First-principles data

We ran PET-OMat-S (machine-learned potential) on tetragonal intermetallic Nb2Pt3 in I4/mmm and found that its volume is 17 Å³ per atom.
We ran PBEsol on Pt2Si in I4/mmm (+1.2% biaxial strain in the (100) plane) and found that its volume is 15 Å³ per atom. Measurements on unstrained Pt2Si (I4/mmm) find a volume of 15.49 Å³/atom (diffraction).
We ran HSE06 on Sc2HfS4 in Cmmm and found that its bulk modulus is 80 GPa.
We ran HSE06 on Ti3Mo2 in R-3m and found that its elastic constant C33 is 283.9 GPa, its elastic constant C44 is 70.65 GPa, its Poisson's ratio (Hill average) is 0.321, its longitudinal speed of sound in a polycrystal is 6.096 km/s, its transverse speed of sound in a polycrystal is 3.128 km/s and its elastic Debye temperature is 412.5 K. When Ti0.6Mo0.4 (alloy, bcc (β), Im-3m) is measured, the Debye temperature is 365 K (calorimetric, low-temperature specific heat).